Computed values

LaNi$_{2}$B$_{2}$ (lanthanum nickel boride) (I4/mmm, tetragonal) / DFT (r2SCAN) / V/N 13 Å³/atom
UZnGe$_{2}$ (uranium zinc germanide) (P4/mmm, tetragonal) / DFT (r2SCAN) / V/N 19 Å³/atom
CdAlAsSe (R3m, rhombohedral) / DFT (r2SCAN) / V/N 25 Å³/atom
Ru63Ir (Fmm2) / DFT (r2SCAN) / V/N 14 Å³/atom
NdMnO3 (Pnma) / DFT (r2SCAN) / V/N 12 Å³/atom [observed: volume 11.67 Å³/atom (323 K, diffraction)]
Ni2Pb (P63/mmc) / DFT (r2SCAN) / V/N 15 Å³/atom
Mg$_{5}$In$_{2}$Se$_{8}$ (magnesium indium selenide) (P$\bar{3}$m1, trigonal) / r²SCAN+rVV10 / V/N 23 Å³/atom
TlLaP$_{2}$S$_{6}$ (P2$_{1}$/c, monoclinic) / DFT (r2SCAN) / V/N 25 Å³/atom
Co5Ga6 (Immm) / DFT (PBEsol) / V/N 12 Å³/atom
Ag8Hg7CrSb8Se16 (P1) / r²SCAN+rVV10 / V/N 26 Å³/atom
Rb$_{2}$GeTe$_{5}$ (I4/mcm, tetragonal) / r²SCAN+rVV10 / V/N 36 Å³/atom
NbPt$_{2}$Cu intermetallic (Pmmn, orthorhombic) / DFT (r2SCAN) / V/N 15 Å³/atom